## Ca₂ZnGe₂O₇ in P4̄2₁m
HSE06 results
calculated smallest valence-to-conduction band gap at the same k-point: 4.879 eV

## Na₂Ag₂GeSn in P6̄m2
SevenNet-l3i5 (machine-learned potential) results
Hill-averaged shear modulus GH: 14.27 GPa
Hill-averaged Young's modulus: 38.58 GPa
stiffness matrix element C11: 73.41 GPa
stiffness matrix element C12: 38.94 GPa
stiffness matrix element C13: 29.02 GPa
stiffness matrix element C33: 55.83 GPa

## Sr2TiPtO6 in I4/m
N12 results
E_f: -2.27 eV atom⁻¹

## ZnSiO3 in Pnma
SevenNet-l3i5+D3(BJ) (machine-learned potential) results
lowest zone-center optical phonon frequency (negative if imaginary): 125.6 cm-1

## HfZnMn in I4mm
PBEsol results
density: 10.73 g/cc
average nearest-neighbor distance: 2.641 Å
lattice parameter a: 3.196 Å
cell parameter along the c axis: 9.056 Å
mean distance d_avg of the 14 nearest atoms from the Zn site: 2.899 Å

## LiNbFeSn in F4̄3m, biaxially strained by +1% in the (001) plane, cell otherwise fixed
HSE06 results
average nearest-neighbor distance: 2.648 Å
minimum first-shell distance around Nb: 2.648 Å
distance from niobium to the furthest atom in its first coordination sphere: 2.648 Å

## Fr₂NiH₄ in I4/mmm
M06-SX results
calculated band-gap energy: 2.84 eV

## PbCd3SeTe3 in Pmm2, +1% biaxial strain in the (001) plane
r2SCAN results
strain energy: 0.565 meV atom⁻¹
average in-plane normal stress (+ tensile, − compressive): 0.283 GPa

## mercury chromite in I4₁/amd
r2SCAN results
net magnetic moment μ: 0.00 μB/atom

## CsHS in P21/m
HISS results
calculated smallest valence-to-conduction band gap at the same k-point: 4.694 eV

## Sr2Cr3As2O2 in I4/mmm, spins alternating (100) planes
HSE06 results
calculated band-gap energy: 0.00 eV

## ordered Cd₀.₅Zn₀.₅Te in P4/mmm
LDA results
volume: 24.0 Å^3/atom

## Zr2NiSbP in P63/mmc, +3.6% biaxial strain in the (0001) plane, other dimensions held
v2-sregTM results
electronic DOS in a window of about ±0.2 eV centered on the Fermi energy: 0.609 states/eV per atom

## La₂Zn₅Sn₃ in P4̄m2
PBEsol results
E_f: -0.32 eV atom⁻¹

## Sr4AuAg3 in Pmm2
HSE12 results
calculated band-gap energy: 0.00 eV

## Mg2C in Fm-3m, +1% uniaxial strain along [111]
SCAN+rVV10 results
volume: 13.2 Å^3/atom

## Nb10V in C2/m
HSE06 results
calculated band-gap energy: 0.00 eV

## CuRh₂O₄ in Fd3̄m
PBEsol results
electronic DOS in a window of about ±0.4 eV centered on the Fermi energy: 0.896 states/eV per atom
spin polarization near EF: -16.34 %
max. atomic spin moment ms: 0.208 μ_B
experiment: CuRh2O4 (I41/amd): ordered moment = 0.56 μB (for Cu, reduced by quantum fluctuations, at 4 K, by neutron diffraction, on a powder)

## MgHg₂Zn₂Te₅ in F222
r2SCAN results
volume: 32.3 Å^3/atom

## Na₂ZnTiTe₄ in I4̄
PET-OMat-S (machine-learned potential) results
incompressibility: 22 GPa

## tetragonal strontium disilicide
TM results
electronic DOS in a window of about ±0.2 eV centered on the Fermi energy: 0.270 states/eV per atom

## In₄P₂AsSb in Pmm2
r2SCAN results
Hill-averaged shear modulus GH: 29.33 GPa
Hill-averaged Young's modulus: 75.36 GPa
Poisson's ratio (Voigt–Reuss–Hill average): 0.285
empirical-model Hv: 4.429 GPa
speed of sound (longitudinal, polycrystalline): 4.323 km s⁻¹

## Ba₆SSe₃Te₂ in C2/m, under biaxial strain of -1.6% in the (100) plane
HSE06 results
calculated smallest valence-to-conduction band gap at the same k-point: 2.492 eV
strain energy: 6.078 meV atom⁻¹
average in-plane normal stress (+ tensile, − compressive): -1.601 GPa

## Sr4MgSe5 in I4/mmm
TPSS results
conduction-band effective mass: 0.41 mₑ